DFT results

Q: What does DFT-LDA give for tetragonal Sb2GaP2As [I-4m2] (using the In2GaP2As cell parameters)?
A: The density of states within about 0.2 eV of the Fermi level is 0.476 states/eV per atom.

Task: estimate the r2SCAN meta-GGA result for tetragonal NbZrTi2N4 [P4/mmm] (using the HfZrTi2N4 cell parameters).
Answer: density of states within about 0.2 eV of the Fermi level 0.405 states/eV per atom

Task: estimate the DFT (PBEsol) result for Na [Im-3m] (at 4 GPa).
Answer: density of states within about 0.2 eV of the Fermi level 0.389 states/eV per atom, mean Fermi velocity 11.38 10⁵ m/s, Drude plasma energy (mean over directions) 6.912 eV and resistivity times mean free path, ρλ (mean over directions) 11.40 10⁻¹⁶ Ω m²
Measurements on Na (Im-3m) at ambient pressure find a plasma energy of 5.7 eV (by fitting optical data).

Task: estimate the DFT (PBEsol) result for tetragonal NiRu [P4/mmm].
Answer: density of states within about 0.2 eV of the Fermi level 1.368 states/eV per atom, mean Fermi velocity 3.692 10⁵ m/s, Drude plasma energy (mean over directions) 7.514 eV, Drude plasma energy (in the basal plane) 7.703 eV, Drude plasma energy (along c) 7.123 eV and resistivity times mean free path, ρλ (mean over directions) 4.335 10⁻¹⁶ Ω m²